Calculated properties

With B3LYP+D3(BJ)-ATM, we obtain for YAlO3 in R-3c a theoretical lowest direct band-gap energy E_dir of 7.209 eV. Calculations on a free-standing 2D crystal of zinc(II) oxide with r²SCAN yield a VBM depth below vacuum of 4.18 eV. Calculations on orthorhombic ZrSi2O6 in C222 (pressure: 2 GPa) with DFT-LDA yield a theoretical Eg of 4.85 eV. With GGA-PBEsol, we obtain for orthorhombic ordered Cd0.5Zn0.5HF in Cmmm (pressure: 10 GPa) a longest F bond length in the first coordination shell of 1.917 Å and a relative volume change of -10.49 %. With PBE+U, we obtain for orthorhombic Na2FeAlF7 in Imma an a of 7.163 Å, a unit-cell parameter b of 10.43 Å and a c-axis length of 7.538 Å. With GGA-PBE, we obtain for ZnAl2CGe in P3m1 (at 8 GPa) (remark: doubtful) a cell volume per atom of 14.9 Å³ per atom. With PBE+D3(BJ), we obtain for NbSeTe in P-6m2 (P-6m2 order with 30% unlike pairs) an a of 3.492 Å, a c-axis length of 13.14 Å, a calculated density of 7.165 g cm⁻³ and an average nearest-neighbour interatomic distance of 2.694 Å. Calculations on monoclinic HfZrIrP in Pm with MACE-MPA-0 (machine-learned potential) yield an isotropic shear modulus μ (Hill approximation) of 67.54 GPa and a Hill-averaged Young's modulus of 178.0 GPa. With PBE+D3(BJ), we obtain for monoclinic ordered Hf0.75Ti0.25S2 in P2/m a hole effective mass mh* harmonically averaged over directions of 0.593 m_e, an isotropic shear modulus μ (Hill approximation) of 29.97 GPa, a Hill-averaged Young's modulus of 72.48 GPa and a Voigt-Reuss-Hill Poisson ratio ν_VRH of 0.209. Calculations on trigonal ordered Sn0.5Si1.5Ge3Pb in P31m (-0.8% (0001) biaxial strain) with GGA-PBEsol (remark: without LO-TO splitting) yield a top zone-centre optical mode of 346 cm-1. Experimentally, Sn (I41/amd) has a volume of 27.06 Å³/atom (298 K, diffraction). With DFT-LDA, we obtain for cubic elemental tin in Pm-3m (remark: doubtful) a cell volume per atom of 27.1 Å³ per atom. With GGA-PBE, we obtain for tetragonal HfZr2CN2 in I4mm (+0.8% (001) biaxial strain) a strain along the (001) plane normal of -0.358 %. Measurements on unstrained BaMoP2O8 (C2/m) find a volume of 14.06 Å³/atom (diffraction). Calculations on yavapaiite-type BaMoP2O8 (+1% (001) biaxial strain) with GGA-PBEsol yield a cell volume per atom of 14.4 Å³ per atom. With PBE+D3, we obtain for tetragonal La2Cu2Mg in P4/mbm a density of states within about 0.2 eV of the Fermi energy of 0.934 states/eV per atom. With GGA-PBEsol, we obtain for Mg3P2 in P-3m1 (+1% biaxial strain in the (0001) plane, other dimensions held) (remark: without LO-TO splitting) a top zone-centre optical mode of 326 cm-1. Calculations on tetragonal PdPtZn2 in P4/mmm with r²SCAN yield a density of states within about 0.2 eV of the Fermi energy of 0.301 states/eV per atom and a mean Fermi speed of 8.223 10⁵ m/s. Experimentally, unstrained BN (F-43m) has a volume of 5.91 Å³/atom (diffraction). Calculations on w-BN in P63mc (-1.5% uniaxial strain along [0001]) with MACE-MPA-0+D3(BJ) (machine-learned potential) yield a cell volume per atom of 5.7 Å³ per atom. Calculations on Co3Ni3P2As4 in Cm (+1.6% biaxial strain in the (010) plane) with GGA-PBEsol yield a longest As bond length in the first coordination shell of 2.469 Å and a strain along the (010) plane normal of -1.633 %. With r²SCAN, we obtain for orthorhombic GePb3C3Sn in Pmm2 a cell volume per atom of 20.7 Å³ per atom. With PBEsol+SOC, we obtain for rhombohedral W2CTa in R-3m (remark: doubtful: it includes the strain energy of another functional's geometry) an E_f of 0.00 eV per atom. With HSE06@PBE, we obtain for lithium formate monohydrate (LiCH3O3) (pressure: 1 GPa) a theoretical Eg of 7.27 eV. Calculations on WMo5 in C2/m (+1% biaxial strain in the (100) plane) with MACE-MPA-0 (machine-learned potential) yield an E_strained − E_unstrained of 4.149 meV atom⁻¹ and an avg. in-plane stress (+ = tension) of 4.145 GPa. Calculations on tetragonal PbV2F8 in I4/mmm with PBE+U yield a total magnetic moment per atom of 0.36 μB/atom. Calculations on Sc3GaN4 in C2/m with GGA-PBEsol yield a theoretical Eg of 0.44 eV.